Task: estimate the DFT (LDA) result for polar orthorhombic HfO2 (Pca21, no. 29).
Answer: theoretical bandgap 4.17 eV
Measurements on HfO2 (phase not stated) find a band gap of 5.8 eV (approximate).

Q: What does HSE06+D3(BJ)-ATM give for the yttrium scandium indium nitride Y2ScInN4 (R-3m, no. 166)?
A: The theoretical bandgap is 1.86 eV.

Q: What does HSE06@PBE give for ordered Mg0.75Zn0.25O (Pm-3m, no. 221) (uniaxial strain ε = -4.5% along [111])?
A: The theoretical bandgap is 4.12 eV.

Task: estimate the BLYP result for YGaN2 (P4/mmm).
Answer: theoretical bandgap 0.00 eV

Q: What does DFT (LDA) give for W3MoSe8 (P-6m2)?
A: The theoretical bandgap is 0.79 eV.

Q: What does DFT-PBE give for TiSnS4 (Imma) (at 1 GPa)?
A: The theoretical bandgap is 0.00 eV.

Q: What does HSE06@PBE give for defect chalcopyrite CdGa2Se4 (I-4)?
A: The theoretical bandgap is 2.26 eV.
Experimentally, CdGa2Se4 (I-4) has a band gap of 2.43 eV.

Task: estimate the HSE03 result for TiCuAl intermetallic (P3m1, no. 156).
Answer: theoretical bandgap 0.00 eV

Task: estimate the HSE06@PBE result for Sr2WTeO8 (I-4).
Answer: theoretical bandgap 4.89 eV

Q: What does PBE0@PBE give for cubic BaSnO3 (Pm-3m) (+1% uniaxial strain along [111])?
A: The theoretical bandgap is 3.23 eV.
In the lab, unstrained BaSnO3 (perovskite, Pm-3m) shows a band gap of 3.1 eV.

Q: What does GW (G0W0@PBE) give for the indium sulfide InS (P63/mmc, no. 194)?
A: The theoretical bandgap is 1.48 eV.
In the lab, InS (β, orthorhombic, Pnnm) shows a band gap of 2.07 eV (indirect).

Q: What does HSE06@PBE give for a sheet of indium telluride InTe (fixed InSe cell)?
A: The theoretical bandgap is 1.81 eV.

Task: estimate the HSE06@PBE result for LuInTa2O8 (P2) (-1.5% biaxial strain in the (001) plane).
Answer: theoretical bandgap 5.59 eV

Task: estimate the DFT-PBE result for NiPt intermetallic (P-6m2, no. 187) (fixed NiAg cell).
Answer: theoretical bandgap 0.00 eV
In experiments on unstrained Pt0.5Ni0.5 (alloy, disordered fcc, Fm-3m), the band gap is 0 eV (a metal, no gap).

Task: estimate the DFT-PBEsol result for the mercury bismuth titanium oxide HgBi2TiO6 (P4mm, no. 99) (under 6 GPa pressure).
Answer: theoretical bandgap 1.87 eV

Task: estimate the DFT-PBEsol result for ordered InP0.5As0.5 (P-4m2, no. 115) (remark: doubtful: the gap is so narrow that the bands may be crossed or inverted).
Answer: theoretical bandgap 0.06 eV